Volume: calculated and measured

C9H7FO2S (P-1). Measurements give 11.14 Å³/atom (293 K, diffraction). Calculations give 10.21 Å³/atom with r2SCAN+rVV10.

SrYb2O4 (Pnma). In the lab it is 13.99 Å³/atom (diffraction). Calculations give 14.03 Å³/atom with DFT-r2SCAN.

BaCr2O4 (Pmmn). Experiment gives 13.37 Å³/atom (diffraction). Calculations give 13.37 Å³/atom with DFT-HSE06, 13.48 Å³/atom with r2SCAN+U and 13.4 Å³/atom with DFT-r2SCAN.

Li3As (P63/mmc). Experiment gives 16.27 Å³/atom (diffraction). Calculations give 15.69 Å³/atom with DFT-PBEsol, 15.95 Å³/atom with DFT-r2SCAN and 15.17 Å³/atom with DFT (LDA).

Na6W6O19(SeO3)2 (C2). Experiment gives 13.12 Å³/atom (298 K, diffraction). Calculations give 13.15 Å³/atom with DFT-r2SCAN.

layered perovskite K2NiF4. In the lab it is 15.06 Å³/atom (diffraction) and 14.99 Å³/atom (diffraction). Calculations give 14.88 Å³/atom with DFT-r2SCAN, 13.74 Å³/atom with DFT (LDA) and 15.25 Å³/atom with DFT-HSE06.

C6H5Br3Se (C2/c). Experiment gives 15.66 Å³/atom (203 K, diffraction). Calculations give 15.71 Å³/atom with r2SCAN+rVV10.

(C8H6O4)(C4H4N2) (P-1). In the lab it is 9.83 Å³/atom (293 K, diffraction) and 9.91 Å³/atom (295 K, diffraction). Calculations give 9.32 Å³/atom with rVV10, 9.08 Å³/atom with r2SCAN+rVV10 and 9.57 Å³/atom with HSE06+D3.

Rb2O2H2SeCl4 (Cmc21). Measurements give 21.79 Å³/atom (296 K, diffraction). Calculations give 21.87 Å³/atom with DFT-r2SCAN.

Cs4CdAs14 (P21/c). Measurements give 33.59 Å³/atom (200 K, diffraction). Calculations give 33.51 Å³/atom with r2SCAN+rVV10.

A15 Mo3Pt (Pm-3n). Experiment gives 15.50 Å³/atom (diffraction). Calculations give 15.22 Å³/atom with DFT-PBEsol, 15.24 Å³/atom with DFT-HSE06 and 15.48 Å³/atom with DFT-r2SCAN.

Cr7Se8 (C2/m). Measurements give 18.64 Å³/atom (diffraction). Calculations give 18.8 Å³/atom with DFT-PBE, 19.46 Å³/atom with MACE-MPA-0 (machine-learned potential) and 17.53 Å³/atom with DFT-PBEsol.

GdAu2In (Fm-3m). Measurements give 20.89 Å³/atom (diffraction). Calculations give 22.01 Å³/atom with DFT-PBE, 20.77 Å³/atom with DFT-PBEsol and 21.4 Å³/atom with DFT-r2SCAN.

La4Os6O19 (I23). Measurements give 12.78 Å³/atom (diffraction). Calculations give 12.77 Å³/atom with DFT-r2SCAN and 12.65 Å³/atom with DFT-PBEsol.

C10H7BrN2O2 (P-1). Experiment gives 11.11 Å³/atom (153 K, diffraction). Calculations give 10.59 Å³/atom with r2SCAN+rVV10.

ThCo5 (P6/mmm). Measurements give 14.43 Å³/atom (diffraction). Calculations give 13.52 Å³/atom with DFT-PBEsol, 14.17 Å³/atom with DFT-PBE and 14.13 Å³/atom with DFT-r2SCAN.